TPSS gives TiBrCl [P4/nmm] (remark: doubtful: it includes the strain energy of another functional's geometry) an enthalpy of formation of -1.1 eV per atom.
PBEsol gives MgScGaO4 [R3m] an enthalpy of formation of -2.8 eV per atom.
PBEsol+D3 gives MgZn3S2Se2 [P3m1] (remark: doubtful: it includes the strain energy of another functional's geometry) an enthalpy of formation of -0.8 eV per atom.
BLYP predicts that Al2GaB3N3P3 [P31m] (remark: doubtful: it includes the strain energy of another functional's geometry) has an enthalpy of formation of -0.7 eV per atom.
MACE-MPA-0 (machine-learned potential) gives MgCu2SiSe4 [Pmn21] an enthalpy of formation of -0.5 eV per atom.
r2SCAN+rVV10 predicts that HfTa2Ge6 [C222] (remark: doubtful: it includes the strain energy of another functional's geometry) has an enthalpy of formation of -0.3 eV per atom.
PBE gives a sheet of Sb4P3I3 an enthalpy of formation of -0.1 eV per atom.
PBE predicts that Al3GaP4 [P-43m] has an enthalpy of formation of -0.6 eV per atom.
PBE predicts that CsAuICl2 [Fmmm] has an enthalpy of formation of -1.0 eV per atom.
LDA predicts that a sheet of IrBr3 [C2/m] (1 layer) (remark: doubtful: it includes the strain energy of another functional's geometry) has an enthalpy of formation of -0.6 eV per atom.
r2SCAN predicts that Ti3AlN4 [P-43m] (remark: doubtful: it includes the strain energy of another functional's geometry) has an enthalpy of formation of -1.5 eV per atom.
r2SCAN gives CdIrO3 [Cmcm] (remark: doubtful: it includes the strain energy of another functional's geometry) an enthalpy of formation of -1.0 eV per atom.
r2SCAN predicts that In7N2P5 [Cm] (remark: doubtful: it includes the strain energy of another functional's geometry) has an enthalpy of formation of -0.2 eV per atom.
MACE-MPA-0 (machine-learned potential) predicts that a sheet of TiMoTe2Se2 has an enthalpy of formation of -0.7 eV per atom.
LDA gives rutile GeO2 [P42/mnm] an enthalpy of formation of -1.9 eV per atom. In the lab, it shows a formation enthalpy of -580.1 kJ/mol (298.15 K).
MACE-MPA-0 (machine-learned potential) predicts that NaCrS2 [P-3m1] has an enthalpy of formation of -0.9 eV per atom.